DFT results

Calculations on a neutral N vacancy (next to 2 Mo and 4 Ti) in Zr2Ti4MoN7 [P-1] (42-atom cell, from the pure elements) with HSE06 hybrid DFT (remark: doubtful: it includes the strain energy of another functional's geometry) yield an energy of formation of 0.68 eV.
Calculations on a neutral arsenic-site vacancy (VAs) in La2AsSe [P4/mmm, #123] (32 atoms per supercell) with GGA-PBEsol (remark: doubtful: the average over energy may be far from the value at the Fermi level itself, and can even change the other way) yield a D(E) averaged from about 0.4 eV below to about 0.4 eV above E_F of 0.516 states/eV per atom.
Calculations on ScLa4Mg3 [P4/mmm, #123] with GGA-PBEsol yield a bulk modulus B_0 of 37 GPa.
With r²SCAN+D3(BJ), we obtain for a sheet of RuSe2 [C2/m] (2 layers) an IP of 5.26 eV.
Calculations on a neutral indium-site vacancy (VIn) in Ga2In2PAs3 [Fmm2, #42] (32-atom supercell, elemental reference states) with GGA-PBEsol yield an energy of formation of 3.17 eV.
With HSE06+D3(BJ), we obtain for a neutral tantalum-site vacancy (VTa) (6-fold site) in W2Ta2S7Te [P1, #1] (24 atoms per supercell) a D(E) averaged from about 0.4 eV below to about 0.4 eV above E_F of 0.284 states/eV per atom.
Calculations on a neutral magnesium-on-tin antisite (MgSn) in Sn3Mg6Sr2 [P31m, #157] (33 atoms per supercell) with mBEEF yield a D(E) averaged from about 0.4 eV below to about 0.4 eV above E_F of 0.342 states/eV per atom.
With r2SCAN meta-GGA, we obtain for Al substituting for Mg in CaMgGa2 [P4/mmm] (1 in 8) (remark: doubtful) an energy of substitution of 0.36 eV.
Calculations on an IrLaSbO6(11-20) slab [P312, #149] (10.6-Å-thick slab) with HSEsol yield a calculated E_g of 0.36 eV.
Calculations on a neutral iodine-on-bromine antisite (IBr) in PdRb2I2Br4 [I4/mmm, #139] (36 atoms per supercell) with DFT-LDA yield a calculated widest band gap in the vicinity of the Fermi level of 0.319 eV and a calculated energy of the lowest unoccupied state relative to the highest occupied state of 0.319 eV.
With HISS, we obtain for ScYRb2S4 [P-3m1, #164] a calculated minimum direct band gap of 4.234 eV.
With HISS, we obtain for zinc selenide [Fm-3m, #225] a V/N of 18.7 Å³ per atom. In experiments on ZnSe (F-43m), the volume is 22.55 Å³/atom (diffraction).
With evGW0@r²SCAN, we obtain for MoSeTe [P63mc, #186] a calculated E_g of 0.93 eV.
With r2SCAN meta-GGA, we obtain for Cu3Hg2Ag2Pt [Pmmm, #47] a density of 13.23 g/cm³, an average nearest-neighbor distance of 2.771 angstrom, a cell parameter a of 3.866 angstrom, a unit-cell parameter b of 4.043 angstrom, a c-axis length of 8.053 angstrom and a mean Hg–neighbor distance (12 nearest neighbors) of 2.814 angstrom.
With r2SCAN meta-GGA, we obtain for Mo2Ir5Pt [Amm2] a density of 19.19 g/cm³, an average nearest-neighbor distance of 2.714 angstrom, a cell parameter a of 4.413 angstrom, a unit-cell parameter b of 5.536 angstrom, a c-axis length of 9.548 angstrom and a mean Ir–neighbor distance (12 nearest neighbors) of 2.742 angstrom.
Calculations on Zr3NiLiCuAl3 [P-62c] with MACE-MPA-0 (machine-learned potential) yield a bulk modulus B_0 of 110 GPa.